DFT results

r2SCAN meta-GGA run on Hf2W3Al in P-43m finished: average volume per atom = 18 Å3/atom
r²SCAN+U run on La2MgSiO6 in R-3 finished: net spin moment = 0.0 Bohr magnetons per atom
HSE06 hybrid DFT run on Bi2Ge2S5 in P-3m1 finished: calculated smallest direct band-gap energy E_g,dir = 1.09 eV, calculated band gap with SOC = 0.69 eV
r2SCAN meta-GGA run on Cs3GdSc2O6 in C2/m (remark: the magnetic order is undecided) finished: largest site-resolved magnetic moment = 6.86 Bohr magnetons, magnetization = 0.40 T, energy by which FM order is favored over the best competing order = 0.0 meV per magnetic atom
r2SCAN meta-GGA run on Be9Zn3As4Te6 in C222 finished: formation enthalpy = -0.3 eV per atom
r²SCAN+rVV10 run on RaCO3 in Pbcm finished: net spin moment = 0.0 Bohr magnetons per atom
HSE06 hybrid DFT run on PbO in P42/mcm finished: calculated smallest direct band-gap energy E_g,dir = 1.08 eV; vs experiment: PbO (P4/nmm): smallest direct gap = 2.84 eV (300 K, optical absorption)
r2SCAN meta-GGA run on L21 HfMnRh2, point defect H_i (remark: in a cell of 16 atoms) finished: binding energy (BE) of one additional H atom = -0.32 eV, change in cell volume induced by one extra hydrogen atom = 3.5 Å³
r²SCAN+rVV10, averaged at 300 K run on Ag3InF6 in R3 finished: direction-averaged hole mass = 8.41 m_e
r2SCAN meta-GGA run on B11 TiAg finished: net spin moment = 0.0 Bohr magnetons per atom
r²SCAN+U run on Sr2FeScO5 in Pmc21 finished: average volume per atom = 14 Å3/atom
r2SCAN meta-GGA run on Lu17Al15O48 in P-1 finished: stabilization energy due to electron self-trapping = 0.96 eV